Computed values

Experiment gives unstrained LiNi2P2 (I4/mmm) a volume of 13.04 Å³/atom (diffraction). PET-OMat-S (machine-learned potential) gives tetragonal LiNi₂P₂ (I4/mmm) ((001) biaxial strain, ε = +1.5%) a volume of 13.3 Å^3/atom.
PET-MAD-S 1.6 (machine-learned potential) gives Mg2GeSn (I4/mmm) a volume of 20.9 Å^3/atom.
HSE06 predicts that triclinic Li₂InAlSeS₃ (P1) ((001) biaxial strain, ε = +1.6%) has a volume of 22.3 Å^3/atom.
HSE06 predicts that Hg2Zn2STe3 (Pm) (at 2 GPa) has a volume of 28.5 Å^3/atom.
rVV10 gives monoclinic C₄O₆ (P2₁/c) a volume of 11.1 Å^3/atom.
PET-OMAD-S+D3(BJ) (machine-learned potential) predicts that orthorhombic MgCd₂Zn₃Te₆ (Pmm2) has a volume of 29.7 Å^3/atom.
r2SCAN gives trigonal Cd₅HgSe₄Te₂ (P3m1) (+3% axial strain in the [112̄0] direction) a volume of 31.3 Å^3/atom.
GFN1-xTB (tight binding) gives trigonal ordered Ge₀.₂₅Si₀.₇₅ (P3m1) (at 2 gigapascals) a volume of 22.0 Å^3/atom.
MACE-MPA-0 (machine-learned potential) gives TiPdIn (Cmcm) a volume of 17.5 Å^3/atom.
HSE06 gives monoclinic VCr (C2/c) a volume of 12.0 Å^3/atom.
PBEsol predicts that monoclinic Mg₂Sn₂PAs₃ (C2) has a volume of 26.8 Å^3/atom.
In the lab, unstrained PuCl3 (P63/m) shows a volume of 24.99 Å³/atom (diffraction). PBEsol gives PuCl3 (P63/m) (+4.5% biaxial strain in the (0001) plane) a volume of 25.1 Å^3/atom.